Computed values

## FePt6Pd (space group Pmm2), on the lattice of FeCo6Pd
r2SCAN meta-GGA results
computed band gap: 0.0 eV

## monoclinic Sn4Se3SC4N4F4 (space group Pm), -0.75% (001) biaxial strain
evGW0@r2SCAN results
computed band gap: 4.2 eV

## rhombohedral SrSnZr2O6 (space group R3)
HSE06 hybrid DFT results
computed band gap: 4.1 eV

## Mg2ZrSnN4 (space group P2/m)
r2SCANh results
computed band gap: 2.7 eV

## cubic K2NaUI6 (space group Fm-3m)
CAM-B3LYP results
remark: doubtful: differences from other cells or methods may come from unequal k-meshes, smearings or other settings
computed band gap: 5.4 eV

## orthorhombic Pb2SeTe (space group Imma)
DFT-LDA results
computed band gap: 0.2 eV
lab value: PbSe0.5Te0.5 (alloy, Fm-3m): band gap = 0.3 eV (300 K, optical gap)

## Kr (space group Im-3m)
HSEsol results
computed band gap: 8.6 eV
lab value: Kr (solid, Fm-3m): band gap = 11.7 eV (20 K, optical absorption)

## NbMoAl6 (space group P4/mmm)
HSE06 hybrid DFT results
computed band gap: 0.0 eV

## tetragonal SrMoS4 (space group I41/amd), +1.5% (001) biaxial strain
M06-SX results
computed band gap: 2.1 eV

## rhombohedral sodium indate (NaInO2) (space group R-3m)
HSE06 hybrid DFT results
computed band gap: 3.6 eV
lab value: band gap = 3.85 eV (powder, diffuse reflectance)

## rhombohedral NbVRu3Si2 (space group R3m), biaxially strained by +3% in the (0001) plane, cell otherwise fixed
DFT (PBEsol) results
computed band gap: 0.0 eV

## HfIr5Al4 (space group P4/mmm), +0.75% uniaxial strain along [001]
BLYP results
computed band gap: 0.0 eV

## triclinic Ge4RuP4 (space group P1), ε_[100] = -1.5%, uniaxial
MVS results
computed band gap: 1.4 eV

## triclinic C14H16Sb2S6 (space group P-1), at a pressure of 4 GPa
r2SCAN+D3(BJ) results
computed band gap: 0.5 eV

## Ti3Sn (space group Pm-3m), +1.6% biaxial strain in the (001) plane, other dimensions held
HSE06 hybrid DFT results
computed band gap: 0.0 eV

## orthorhombic C5H12Cl2N2Pd (space group P212121), at a pressure of 3 GPa
HSE06 hybrid DFT results
computed band gap: 3.7 eV

## trigonal TaNbS4 (space group P-3m1), +2% (0001) biaxial strain
SCAN+rVV10 results
computed band gap: 0.0 eV

## Co4P4Se3S (space group R3), +3% biaxial strain in the (11-20) plane
SCAN0 results
computed band gap: 2.5 eV

## tetragonal PdAuSb4 (space group P4/mmm)
HSE06 hybrid DFT results
computed band gap: 0.0 eV

## hexagonal ScRhGe (space group P-62m), ε_[11-20] = +0.8%, uniaxial
HSE06 hybrid DFT results
computed band gap: 0.0 eV

## monoclinic NiIr2Se4 (space group C2/m)
BEEF-vdW results
computed band gap: 0.0 eV

## orthorhombic TiRuSi (space group Pnma), ε_[010] = -1%, uniaxial
HSE12s results
computed band gap: 0.0 eV

## tetragonal KLaSn2O6 (space group I-42m), -2% (001) biaxial strain
HSE06@PBE results
computed band gap: 3.7 eV

## orthorhombic Ni2SbPO8 (space group Imm2)
r2SCAN meta-GGA results
computed band gap: 0.0 eV

## tetragonal La5PSb4 (space group I4/mmm), +2.4% (001) biaxial strain
r2SCAN meta-GGA results
computed band gap: 0.0 eV

## tetragonal WV4 (space group I4/m)
rev-vdW-DF2 results
computed band gap: 0.0 eV

## triclinic C16H20S2 (space group P-1), at a pressure of 4 GPa
rVV10 results
computed band gap: 2.2 eV

## orthorhombic C3H5Cl5NNb (space group Pna21)
TASK results
computed band gap: 3.1 eV

## triclinic Ag2HgGeSOTe2 (space group P1)
HSE06 hybrid DFT results
computed band gap: 0.3 eV

## tetragonal Hf4MoN4 (space group I4/m), fixed Hf4ZrN4 cell
DFT (PBEsol) results
computed band gap: 0.0 eV

## tetragonal silver gallium telluride (AgGaTe2) (space group I4/mcm)
vdW-DF-cx results
computed band gap: 0.0 eV
lab value: AgGaTe2 (chalcopyrite, I-42d): band gap = 1.32 eV (300 K)

## trigonal CGe8Si3 (space group P3m1)
DFT-LDA results
computed band gap: 0.0 eV